- Ni₂GeSi [P2₁/m, no. 11], under an applied pressure of 7.5 GPa: DFT (PBEsol) largest Si–ligand distance in the first coordination shell 2.358 Å, dilatation ΔV/V -4.043 %
- zinc-blende aluminium nitride, uniaxial [001] strain of +2%, laterally clamped: CHGNet 0.3.0+D3(BJ) (machine-learned potential) strain-induced change in total energy 3.358 meV/atom, uniaxial normal stress (compression negative) 5.256 GPa
- HfZr [P-6m2, no. 187], (0001) in-plane biaxial strain of -3%: r2SCAN meta-GGA strain perpendicular to the (0001) plane 2.132 %
- cobalt monophosphide (CoP) [Pnma, no. 62]: DFT (PBEsol) formation enthalpy -0.72 eV/atom; vs measured: formation enthalpy = -125.5 kJ/mol, or -0.6504 eV/atom (MnP type, from red phosphorus)
- indium monophosphide (InP): GFN1-xTB (tight binding) polycrystalline shear modulus in the Voigt-Reuss-Hill approximation 25.97 GPa, aggregate Young's modulus Y (VRH) 69.11 GPa, elastic stiffness coefficient c11 91.40 GPa, elastic stiffness coefficient c12 56.35 GPa, elastic stiffness coefficient c44 33.80 GPa, Hill-averaged Poisson ratio 0.331; vs measured: shear modulus = 33 GPa, Young's modulus = 86 GPa, C11 = 101.1 GPa (298 K), C12 = 57.6 GPa (single crystal, 298 K), C44 = 46 GPa (single crystal, 298 K), Poisson's ratio = 0.369 (zincblende, single crystal, 300 K, stress and transverse strain within {111} plane, from measured elastic constants, ultrasonic wave velocities)
- PNbAs₂I₂ [Imm2, no. 44]: DFT (PBE) calculated bandgap energy 0.00 eV
- Pd₂TeSe [P-6m2, no. 187]: DFT (PBEsol) density 7.468 g/cm^3, mean NN distance 2.514 Å, a 4.265 Å, cell length c 17.76 Å, average first-shell bond length around the Pd site 2.521 Å
- Cu [I4/mmm]: rSCAN density of states within about 0.2 eV of the Fermi energy 0.301 states/eV per atom, avg. Fermi velocity vF 11.28 10⁵ m/s
- Sr₂ZrTiO₆ [P4mm, no. 99]: PW91+U me* 0.67 m_0
- B1 scandium monoantimonide, +1% strain applied along the [001] axis: SevenNet-0 (machine-learned potential) (remark: without LO-TO splitting) highest phonon wavenumber at q = 0 (without LO–TO splitting) 137 1/cm
- Mo2CoNi [Pmmm]: PET-OMat-S (machine-learned potential) bulk modulus 238 GPa
- BaCaTi₂O₆ [I-42m, no. 121]: MACE-MPA-0 (machine-learned potential) formation enthalpy -3.22 eV/atom
- TiNiSi4 [R-3m], -0.5% uniaxial strain along [11-20]: DFT (PBE) density of states within about 0.2 eV of the Fermi energy 0.342 states/eV per atom
- Ru₂PtNi [P-6m2, no. 187]: PET-OMat-S (machine-learned potential) polycrystalline shear modulus in the Voigt-Reuss-Hill approximation 100.3 GPa, aggregate Young's modulus Y (VRH) 267.1 GPa, elastic stiffness coefficient c11 420.9 GPa, elastic stiffness coefficient c12 199.2 GPa, elastic stiffness coefficient c13 179.8 GPa, elastic stiffness coefficient c33 412.6 GPa
- elemental iron (Fe) [Fm-3m, no. 225]: PET-OMat-S (machine-learned potential) polycrystalline shear modulus in the Voigt-Reuss-Hill approximation 99.80 GPa, aggregate Young's modulus Y (VRH) 228.9 GPa, elastic stiffness coefficient c11 167.9 GPa, elastic stiffness coefficient c12 78.12 GPa, elastic stiffness coefficient c44 169.0 GPa, Hill-averaged Poisson ratio 0.147; vs measured: Fe (Im-3m): Young's modulus = 211 GPa (electrolytic iron), Poisson's ratio = 0.28 (welded); Fe (α, bcc, Im-3m): shear modulus = 84 GPa
- Rb2CsScF6 [I4/m]: HSE06 hybrid DFT calculated Eg (direct) 8.332 eV
- trigonal GST225: HSE06@PBE calculated bandgap energy 0.48 eV; vs measured: optical gap = 0.5 eV (hexagonal)
- MoSeTe, two-dimensional structure: PET-MAD-S 1.6 (machine-learned potential) formation enthalpy -0.28 eV/atom
- MgPb₂S₃ [Pmn2₁, no. 31]: PET-OMAD-S (machine-learned potential) polycrystalline shear modulus in the Voigt-Reuss-Hill approximation 21.69 GPa, aggregate Young's modulus Y (VRH) 55.31 GPa, Hill-averaged Poisson ratio 0.275, longitudinal wave velocity of the polycrystalline aggregate 3.365 km/s, speed of sound (shear waves, polycrystal) 1.874 km/s, Debye temperature derived from elastic moduli 215.5 K
- W₂Mo [I4/mmm, no. 139]: DFT (PBEsol) a 3.147 Å, cell length c 9.454 Å, density 16.45 g/cm^3, mean NN distance 2.726 Å
- Ru [Im-3m], at 4 GPa: DFT (PBE) average volume per atom 14.0 Å³ per atom; vs measured: Ru (P63/mmc) at ambient pressure: volume = 13.55 Å³/atom (diffraction)
- CoNiMo₂O₈ [C2/m, no. 12]: PBE+U maximum site-projected spin moment 2.720 μB
- B2 AlCo: DFT (PBE) density 6.152 g/cm^3, mean NN distance 2.470 Å, a 2.852 Å, ⟨dNN⟩ (Co site, 8-fold coordination) 2.470 Å; vs measured: density = 6.14 g/cm³ (B2, from lattice parameters), a = 2.863 Å (B2)
- Sn₂Ge₅Si [Pm, no. 6], +4.5% strain applied along the [100] axis: PET-OMAD-S (machine-learned potential) average volume per atom 25.7 Å³ per atom
- tetragonal barium metatitanate, keeping the PbTiO₃ lattice: HSE06 hybrid DFT calculated bandgap energy 3.41 eV; vs measured: unstrained BaTiO3 (tetragonal, P4mm): band gap = 3.2 eV (approximate)
- MoSi₃C₄ [P3m1, no. 156], [11-20]–[1-100] shear strain: +2.25%: GFN1-xTB (tight binding) density of states within about 0.2 eV of the Fermi energy 0.409 states/eV per atom, strain-induced change in total energy 1.542 meV/atom, tangential stress 1.919 GPa
- Hf₄SSe₅Te₂ [P3m1, no. 156]: PET-OMat-S (machine-learned potential) (remark: doubtful: it includes the strain energy of another functional's geometry) formation enthalpy -1.22 eV/atom
- B4 magnesium monoxide: SevenNet-0 (machine-learned potential) elastic stiffness coefficient c44 49.46 GPa, Hill-averaged Poisson ratio 0.324, longitudinal wave velocity of the polycrystalline aggregate 7.811 km/s, speed of sound (shear waves, polycrystal) 3.989 km/s, Debye temperature derived from elastic moduli 577.3 K; vs measured: MgO (Fm-3m): Debye temperature = 942 K (298 K, from elastic constants, sound velocities); MgO (periclase, Fm-3m): longitudinal speed of sound = 9.68 km/s, transverse speed of sound = 5.964 km/s (polycrystal, 307.6 K); MgO (rock salt, Fm-3m): Poisson's ratio = 0.18 (293 K)
- HfGe₂SiO₈ [C2, no. 5]: mBJ me* 0.85 m_0
- PtPdAu₂ [P2/m, no. 10]: DFT-LDA (remark: doubtful: it includes the strain energy of another functional's geometry) formation enthalpy 0.00 eV/atom
- In3P2As [P3m1]: DFT-LDA elastic stiffness coefficient c33 124.7 GPa, elastic stiffness coefficient c44 27.83 GPa
- spinel cadmium aluminum oxide: HSE06@PBE calculated Eg (direct) 4.402 eV